First-principles data

Ca3PCl3 (Pm-3m) / r²SCAN / bulk modulus B: 44 GPa
tetragonal Lu3C4 (P4/mmm) / r²SCAN / volume per atom: 14 A^3/atom
orthorhombic AlBeFe2Mn4 (Pmm2) / r2SCAN+rVV10 / largest atomic magnetic moment: 3.33 μB / Js: 0.00 T / absolute spin polarisation at the Fermi level: 0.0 % / energy change from FM to the most stable non-FM ordering: -107 meV per magnetic atom
monoclinic Al3AgTe5 (P21) / r²SCAN / volume per atom: 32 A^3/atom
tetragonal AlGaCo4Mn2 (P4/mmm) / r²SCAN / total magnetic moment per atom: 1.1 μ_B/atom
monoclinic NbScEu2O6 (C2/m) / r²SCAN / shear modulus: 77 GPa / modulus of elasticity in tension: 201 GPa
BeAlF5 (I-4) / DD-r2SCANH / lowest direct band-to-band transition energy minus band gap in DD-r2SCANH: 0.08 eV
cubic calcium indate (Fd-3m) / r2SCAN+rVV10 / total magnetic moment per atom: 0.0 μ_B/atom
monoclinic MgAlO5P (C2/m) / r²SCAN / bulk modulus B: 99 GPa
U2Co3Si5 (Ibam) / r²SCAN / volume per atom: 15 A^3/atom
rhombohedral H3POF6 (R3) / GGA-PBE / total magnetic moment per atom: 0.0 μ_B/atom
cubic Co5Hf (F-43m), double counting: fixed, kelvin: 600 / PBEsol+DMFT at 600 K with a fixed double counting / spectral weight on magnetic ions normalised to the total at the poorer edge of the DMFT energy gap, assigned 0 if there is no gap or a broad band sets it: 0.0 %
orthorhombic ferric oxide (Cmc21) / r2SCAN+U / volume per atom: 16 A^3/atom; vs experiment: Fe2O3 (R-3c): volume = 10.04 Å³/atom (diffraction)
cubic MgSc3 (Pm-3m) / GGA-PBE / volume per atom: 24 A^3/atom
triclinic OsLi4O5 (P-1) / r²SCAN / largest atomic magnetic moment: 0.75 μB / Js: 0.00 T / energy change from FM to the most stable non-FM ordering: -40.5 meV per magnetic atom
orthorhombic AlZnGdSe4 (I222) / the learned potential PET-OMATPES, at its own relaxed structure and not DFT's / MLIP-relaxed volume: 23.71 A^3/atom / MLFF-predicted E_form after MLFF relaxation: -1.279 eV atom⁻¹ / formation energy with respect to competing phases, with relaxations and energies from the same ML interatomic potential: 110 meV atom⁻¹
Sc3In3Sn4 (Amm2) / r²SCAN / bulk modulus B: 67 GPa
CdZnB2O5 (Pc) / r²SCAN / ΔEf: -2.1 eV atom⁻¹
trigonal CrTlTe2 (P-3m1) / r²SCAN / volume per atom: 29 A^3/atom
tetragonal BiK3O4 (I-42m) / GGA-PBE / volume per atom: 24 A^3/atom; vs experiment: BiK3O4 (P-1): volume = 18.71 Å³/atom (diffraction)
cubic Rh2CoMg (Fm-3m) / GGA-PBE / ΔEf: -0.1 eV atom⁻¹
rhombohedral VFeO3 (R-3) / HSE / HSE06 band gap: 1.64 eV
triclinic Fr5Cu4O9 (P1) / r²SCAN / mass density: 5.81 g/cm3 / decomposition energy (negative if stable): 107 meV atom⁻¹ / Fermi-level density of states: 0.25 per eV per atom
monoclinic PtFe2CaO6 (C2/c) / HSE / calculated smallest direct band-gap energy Eg,dir: 3.14 eV / mass density: 5.96 g/cm3